According to PBEsol, SnGe3O8 (space group C2) has a low-frequency dielectric constant of 6.2.
According to r2SCAN, ordered Al0.75Ga0.25N (space group P-43m) has a low-frequency dielectric constant of 8.4.
At the PBEsol level, Mg3ZnSe4 (space group P-43m) shows a low-frequency dielectric constant of 8.0.
At the PBEsol level, B3As2N (space group Cmc21) shows a low-frequency dielectric constant of 10.4.
According to PBEsol, Al4P3As (space group R3m) has a low-frequency dielectric constant of 10.8.
According to PBE, ZnSiN2 (space group P3m1) (remark: doubtful) has a low-frequency dielectric constant of 11.0.
At the PBEsol level, In2AlGaO6 (indium aluminum gallium oxide) (space group R3) shows a low-frequency dielectric constant of 13.9.
According to r²SCAN+D3(BJ), NaLiTa2O6 (sodium lithium tantalum oxide) (space group R3) has a low-frequency dielectric constant of 15.6.
At the r2SCAN level, BeCd2Te3 (beryllium cadmium telluride) (space group Imm2) shows a low-frequency dielectric constant of 10.4.
According to PBEsol, ScGaO3 (space group R3c) has a low-frequency dielectric constant of 18.0.
According to PBEsol, Y2O2Se (space group I4/mmm) has a low-frequency dielectric constant of 32.1.
At the PBEsol level, HfSnO4 (hafnium tin oxide) (space group P21212) shows a low-frequency dielectric constant of 17.4.
At the LDA level, ordered Zn0.25Cd0.75Te (space group P-43m) (remark: doubtful) shows a low-frequency dielectric constant of 12.2.
According to PBEsol, K2Y2S3O (space group Pm) has a low-frequency dielectric constant of 12.4.
According to PBEsol, Lu2TaNbO8 (space group P2) has a low-frequency dielectric constant of 17.7.
According to r²SCAN+D3(BJ)-ATM, sulvanite Cu3NbSe4 has a low-frequency dielectric constant of 7.4.
At the PBEsol level, Ag3NbTeS3 (space group R3m) shows a low-frequency dielectric constant of 6.4.
According to PBE, Sc3InGa2N6 (scandium indium gallium nitride) (space group R3) has a low-frequency dielectric constant of 13.6.
According to PBEsol, Ga4AlPAs4 (space group Imm2) (remark: doubtful) has a low-frequency dielectric constant of 14.5.
At the PBE level, Mg6SnZnO8 (magnesium tin zinc oxide) (space group C2/m) shows a low-frequency dielectric constant of 27.9.
Experimentally, AlAs (F-43m) has a static permittivity of 10.06 (300 K, derived from the measured refractive index). According to r2SCAN, zinc-blende AlAs (space group F-43m) has a low-frequency dielectric constant of 10.2.
According to PBE, Mg3NP (space group Pnma) has a low-frequency dielectric constant of 27.8.
At the LDA level, AlBP2 (space group P-4m2) (remark: doubtful) shows a low-frequency dielectric constant of 11.3.
According to r2SCAN, Y3LuO6 (yttrium lutetium oxide) (space group Cm) has a low-frequency dielectric constant of 19.2.